DFT results

When MnNbRh2 in P4/mmm is calculated with SevenNet-l3i5 (machine-learned potential) (remark: doubtful: it relaxed to a cell whose proportions differ from the given one's by over 8%), the volume per atom is 15.1 A^3/atom.
When Rh7Cd in Fm-3m is calculated with PET-OMat-S (machine-learned potential), the volume per atom is 14.7 A^3/atom.
We ran r²SCAN on Ga7AlN8 in Cm (at 6 GPa) and found that its volume per atom is 11.0 A^3/atom.
We ran rVV10 on C10H22MgN4O16P4 in P-1 (at 4 GPa) and found that its volume per atom is 8.3 A^3/atom. Experiment gives C10H22MgN4O16P4 (P-1) at ambient pressure a volume of 9.42 Å³/atom (294 K, diffraction).
We ran Stillinger-Weber (force field) on Cd3Zn2Se4Te in Imm2 and found that its volume per atom is 26.7 A^3/atom.
We ran r²SCAN on BaSr2MgBi2O in I4mm and found that its volume per atom is 32.6 A^3/atom.
When C10H4Br2N4S4 in P2_1/c (at 1 GPa) is calculated with rVV10, the volume per atom is 14.1 A^3/atom. In experiments on C10H4Br2N4S4 (P21/c) at ambient pressure, the volume is 15.41 Å³/atom (296 K, diffraction).
When Hf2VS2Se4 in P-3m1 (-1.6% uniaxial strain along [0001]) is calculated with HSE06+D3(BJ), the volume per atom is 21.1 A^3/atom.
We ran GGA-PBEsol on IrTi7 in Fm-3m and found that its volume per atom is 16.0 A^3/atom.
We ran r²SCAN on Ga2Al2NP3 in P3m1 and found that its volume per atom is 17.7 A^3/atom.
We ran r2SCAN+rVV10 on PtNiF2 in R-3m (+2.4% biaxial strain in the (0001) plane) and found that its volume per atom is 14.5 A^3/atom.
When CaLa2Ag6 in P6/mmm (-0.8% uniaxial strain along [11-20]) is calculated with HSE06, the volume per atom is 25.1 A^3/atom.
We ran PET-MAD-S 1.6 (machine-learned potential) on Ta2TiNb12 in I4/m (-0.75% uniaxial strain along [001]) and found that its volume per atom is 18.1 A^3/atom.
When In3Al2AsSb4 in C2 is calculated with GGA-PBEsol, the volume per atom is 30.9 A^3/atom.
When GaNbO4 (gallium orthoniobate) in Pnc2 is calculated with mBEEF, the volume per atom is 10.7 A^3/atom. As measured, GaNbO4 (C2) has a volume of 12.59 Å³/atom (diffraction).
We ran MACE-MPA-0 (machine-learned potential) on TiAu8 in I4/mmm and found that its volume per atom is 17.9 A^3/atom.
We ran GGA-PBEsol on V4Fe5Al in P4/mmm and found that its volume per atom is 11.4 A^3/atom.
When Ti2FeAuCo2Al2 in P-4m2 is calculated with r²SCAN (remark: not the ground state; doubtful: the cell isn't fully relaxed), the volume per atom is 13.3 A^3/atom.
When Cs4Sr2Cl4IBr3 in Amm2 is calculated with MACE-MPA-0 (machine-learned potential), the volume per atom is 43.4 A^3/atom.
We ran MEAM (force field) on Fe3CoNi12 in P4/mmm and found that its volume per atom is 11.2 A^3/atom.
When AuNiSn4 in I-4m2 is calculated with r²SCAN, the volume per atom is 22.6 A^3/atom.
When SrCaZn2Cl8 in I-4 is calculated with GGA-PBEsol, the volume per atom is 23.7 A^3/atom.
When Ag2PbGeO4 in P-6m2 is calculated with r²SCAN, the volume per atom is 15.9 A^3/atom.
We ran PET-MAD-S 1.6 (machine-learned potential) on Ca2MgHgAs4 in I-4m2 and found that its volume per atom is 22.7 A^3/atom.
When Ti3MoSi4 in Pm (-1.5% biaxial strain in the (001) plane) is calculated with r²SCAN, the volume per atom is 14.3 A^3/atom.
We ran SevenNet-0 (machine-learned potential) on FeAg7 in I4/mmm and found that its volume per atom is 17.5 A^3/atom.
We ran BEEF-vdW on VGe in P213 and found that its volume per atom is 14.5 A^3/atom.
We ran vdW-DF2 on Hf2Mn6B in Fm-3m and found that its volume per atom is 13.8 A^3/atom.
When Bi2WO6 (bismuth tungsten oxide) in Aea2 is calculated with GGA-PBEsol, the volume per atom is 13.8 A^3/atom. When Bi2WO6 (Pca21) is measured, the volume is 13.55 Å³/atom (diffraction).
We ran r²SCAN on CuZnTe2 in P3m1 and found that its volume per atom is 26.7 A^3/atom.
When NiAu5Ga2Bi2 in P3m1 is calculated with PET-OMat-S (machine-learned potential) (remark: doubtful: it relaxed to a cell whose proportions differ from the given one's by over 8%), the volume per atom is 22.2 A^3/atom.
We ran r²SCAN on MoFe2Ni5 in I4/mmm (remark: doubtful) and found that its volume per atom is 11.4 A^3/atom.